Formula, Space group, Theory, Remark, Result, experiment
ScI3, R-3, r²SCAN+rVV10, -, mean atomic volume 37.9 Å³ per atom, -
hexagonal trilithium phosphide, P6_3/mmc, r²SCAN+rVV10, -, net magnetic moment μ 0.00 μB/atom, -
AgAl2AsSe2, I-4m2, r²SCAN+rVV10, -, formation energy -0.65 eV atom⁻¹, -
ZnTe2O5, Pbcn, "r²SCAN with independent particles and HSE06's gap, at long wavelengths", -, IPA birefringence Δn(0) in the static limit 0.064; independent-particle refractive index in the long-wavelength limit 2.13, -
zirconium(IV) oxide, Pnma, DFT (r2SCAN), without LO-TO splitting, highest phonon wavenumber at q = 0 (without LO–TO splitting) 689 cm^-1, "ZrO2 (monoclinic, P21/c): highest zone-centre phonon 753 cm⁻¹ (powder, Raman spectroscopy)"
Li2PoCl6, P-31m, DFT (r2SCAN), -, net magnetic moment μ 0.00 μB/atom, -
RbKI2Br4, P-1, r²SCAN+rVV10, -, mean atomic volume 37.2 Å³ per atom, -
cubic tricesium antimonide, -, r²SCAN+rVV10, -, density 4.61 g/cm3; energy above the lowest-energy combination of other phases 5 meV/atom; cohesive energy 1.86 eV atom⁻¹, density 4.4 g/cm³ (cubic)
LiYSe2, P3m1, "an independent-particle absorption spectrum (r²SCAN+rVV10, shifted to HSE06's gap)", -, IPA optical dielectric constant 5.96; IPA birefringence Δn(0) in the static limit 0.091; independent-particle refractive index in the long-wavelength limit 2.44; difference in optical absorption threshold between polarizations 0.26 eV; calculated energy of the absorption threshold above the fundamental gap 2.24 eV, -
Rb2BrF3, C2/m, r²SCAN+rVV10, -, formation energy -2.22 eV atom⁻¹, -
RbAuTe, Pmma, hybrid DFT (HSE06), -, "calculated smallest direct band-gap energy E_g,dir 1.96 eV", -
Na3W4O12, Im-3, DFT (PBEsol), -, full-QHA α_V/3 at 300 K (PBEsol) 9.8 ppm/°C; PBEsol percentage of the other modes' thermal expansion cancelled at 300 K by phonons that stiffen on expansion 2 %; PBEsol thermal pressure coefficient between 300 and 1000 K 4.78 MPa/K, -
tin(II) tungstate, P2/c, DFT (r2SCAN), -, mean atomic volume 15.6 Å³ per atom, SnWO4 (Pnna): volume 13.65 Å³/atom (diffraction)
LiIrS2, Fd-3m, DFT (r2SCAN), -, formation energy -0.82 eV atom⁻¹, -
Li2Ca3AgSb3, Amm2, DFT (r2SCAN), -, m_h* along the heaviest direction 0.67 m0; vertical energy spacing from the valence band edge to the next band below 0.21 eV; smallest vertical gap to the next band up among states near the conduction band edge 0.78 eV; smallest separation ΔE_min to the next band for near-edge hole states 0.13 eV; average effective mass of the heavier carrier 0.37 m0, -
K2PdH2, Fdd2, DFT (r2SCAN), -, net magnetic moment μ 0.00 μB/atom, -